r2SCAN predicts that Co2NbIn [Fm-3m] has a total magnetic moment per atom of 0.50 μ_B/atom.
r2SCAN predicts that the (011̄2) face of Zr₂SrCN₂ [P3̄m1] has an electron work function of 2.74 eV.
r2SCAN predicts that Pa₂PbO₆ [I4/mmm] has an E_form of -3.30 eV/atom.
HSE06 gives MgTiO2 [R-3m] a largest atomic magnetic moment of 1.14 Bohr magnetons and a volume magnetization μ0M of 0.00 T.
r2SCAN predicts that RuNb₃ [P4/mmm] has a calculated energy band gap of 0.00 eV.
r2SCAN predicts that CdScO2 [R-3m] has a total magnetic moment per atom of 0.00 μ_B/atom.
r2SCAN+rVV10 gives the (031) surface of Sb4TeSe5 [Pmn21] a surface energy γ of 0.27 J/m².
PBEsol gives the (112̄1) face of Ga₂IrY₃La₃ [P6̄2m] a surface energy γ of 1.02 J/m².
r2SCAN gives VTlO₃ [P2₁/m] a G-modulus of 19 GPa and a Young's modulus (Y) of 46 GPa.
r2SCAN gives the (131) surface of Fe2NiSi3 [Cmmm] an electron work function of 4.76 eV.
HSE06 gives Sn₄Zr₅O₁₅ [P1̄] a calculated energy band gap of 1.44 eV.
r2SCAN gives SrNa₂Br₄ [Pbam] an average volume per atom of 31.5 Å³/atom.
In experiments on VO (Fm-3m), the volume is 8.57 Å³/atom (diffraction). HSE06 gives VO [Pmmn] an average volume per atom of 9.8 Å³/atom.
HSE06 gives Mo₄Ba₅SbO₈F₂₁ [P1] a calculated minimum direct band gap of 3.71 eV and a calculated fundamental gap including spin–orbit effects of 3.67 eV.
DD-RSH-CAM with spin-orbit coupling predicts that In₂ZnGeN₄ [I4̄] has a calculated energy band gap of 1.58 eV.
r2SCAN predicts that the (107) face of BiPb₃Cd₂ [I4₁/amd] has an electron work function of 3.85 eV.